Simulation summary

[r2SCAN] Li-Rh-Al compound Li2RhAl (F-43m, #216): computed bandgap energy = 0.0 eV
[r2SCAN] ThSe2S (Pnma, #62): calculated density = 6.12 g/cm³, energy above the convex hull of competing phases = -3 meV atom⁻¹, atomisation energy per atom = 5.16 eV/atom
[PBE] Y5Pd2Pb (I4/mcm): calculated density = 6.78 g/cm³, energy above the convex hull of competing phases = 17 meV atom⁻¹, atomisation energy per atom = 4.56 eV/atom, D(EF) = 1.06 per eV per atom
[r2SCAN+rVV10] BaC6 (barium carbide) (P63/mmc, #194): calculated density = 4.09 g/cm³, energy above the convex hull of competing phases = -46 meV atom⁻¹, atomisation energy per atom = 7.09 eV/atom, D(EF) = 0.21 per eV per atom
[r2SCAN] TlCuS (thallium copper sulfide) (Pnma, #62): formation energy = -0.4 eV/atom; vs observed: TlCuS (phase not stated): formation enthalpy -88.3 kJ/mol (298 K, EMF)
[PBE] ScCo4B4 (scandium cobalt boride) (P42/nmc, #137): V/N = 9 Å^3/atom
[r2SCAN] Na2InNbO2 (sodium indium niobium oxide) (P-6m2, #187): formation energy = -1.6 eV/atom
[PBEsol] Li4Ca3Si2N6 (P-1, #2): formation energy = -1.1 eV/atom
[r2SCAN+rVV10] Gd4Te7 (gadolinium telluride) (P-4m2, #115) (remark: the magnetic order is undecided): largest atomic magnetic moment = 7.06 μ_B, absolute spin polarisation at the Fermi level = 5 %
[HSE06] Ba2MgBiSb (Cmc21): computed bandgap energy = 1.2 eV
[PBE+D3] H2SCl2O4 (Cm, #8): calculated density = 2.04 g/cm³
[PBE] KMnCrCl6 (R3): V/N = 25 Å^3/atom
[r2SCAN] Ni-Cu-Al compound Ni2CuAl5 (R3m, #160): formation energy = -0.5 eV/atom
[HSE06] BaHfN2 (P4/nmm): computed minimum direct band gap = 2.31 eV; vs observed: smallest direct gap 2.18 eV (298 K, diffuse reflectance)
[PBE] Re-Ni-Ir compound ReNi2Ir (I-4m2, #119): bulk modulus K = 294 GPa
[DD-r2SCANH with spin-orbit coupling] Li2ZnTiO4 (C2221): computed bandgap energy = 7.4 eV
[r2SCAN+D4] Pt2AlIBr6 (P-1, #2): magnetization M = 0.0 μB per atom
[r2SCAN] TiNi3 (R-3m): magnetization M = 0.0 μB per atom
[r2SCAN] Co-Rh compound Co4Rh (I4/m, #87): largest atomic magnetic moment = 2.05 μ_B, saturation magnetization = 1.72 T, absolute spin polarisation at the Fermi level = 63 %, lowest energy among non-FM spin configurations, referenced to FM = 229 meV per magnetic atom
[r2SCAN+rVV10] Tl2TcI6 (thallium technetium iodide) (Fm-3m, #225): largest atomic magnetic moment = 2.29 μ_B, saturation magnetization = 0.00 T, lowest energy among non-FM spin configurations, referenced to FM = -22 meV per magnetic atom
[r2SCAN+rVV10] VO(OH) (P21/c, #14): modulus of rigidity = 97 GPa, elastic modulus = 242 GPa
[r2SCAN] ScZrGe (scandium zirconium germanide) (I4/mmm, #139): magnetization M = 0.0 μB per atom
[PBE] TlI (thallium iodide) (I41/a, #88): V/N = 44 Å^3/atom; vs observed: TlI (Pm-3m): volume 36.99 Å³/atom (diffraction)
[DD-RSH-CAM] monoclinic Li2CO3: computed bandgap energy = 10.9 eV; vs observed: optical gap 7.5 eV (roughly, between 7.1 and 7.6 eV by the onset's assumed shape, at 295 K, by reflection electron energy loss spectroscopy)
[HSEsol] Cu2HgHfTe4 (copper mercury hafnium telluride) (Pma2, #28): computed minimum direct band gap = 1.86 eV, computed energy gap including spin-orbit interaction = 1.79 eV, calculated density = 7.31 g/cm³, energy above the convex hull of competing phases = 38 meV atom⁻¹
[r2SCAN] Li7Pb2 (P-3m1): modulus of rigidity = 20.5 GPa, elastic modulus = 49 GPa
[PBE] Sc-Ga-Al compound Sc6GaAl (P-6m2, #187): calculated density = 3.53 g/cm³, energy above the convex hull of competing phases = 17 meV atom⁻¹, atomisation energy per atom = 4.15 eV/atom, D(EF) = 1.37 per eV per atom
[diffusion Monte Carlo on cohesion (with LDA's fixed nodes)] Ba2SbI (Fm-3m, #225): DMC atomization energy per atom = 3.56 eV/atom
[r2SCAN] ZrFeCo4 (F-43m): largest atomic magnetic moment = 3.13 μ_B, saturation magnetization = 1.32 T, absolute spin polarisation at the Fermi level = 30 %, lowest energy among non-FM spin configurations, referenced to FM = 90 meV per magnetic atom
[PBE] GdCrS3 (Cmcm): largest atomic magnetic moment = 6.86 μ_B, saturation magnetization = 0.50 T, lowest energy among non-FM spin configurations, referenced to FM = -7 meV per magnetic atom
[r2SCAN+U] CoI6 (cobalt iodide) (I41/a, #88): largest atomic magnetic moment = 2.59 μ_B, saturation magnetization = 0.00 T, lowest energy among non-FM spin configurations, referenced to FM = -1 meV per magnetic atom
[HSE06] Cs2As4O7 (C2, #5): computed bandgap energy = 4.5 eV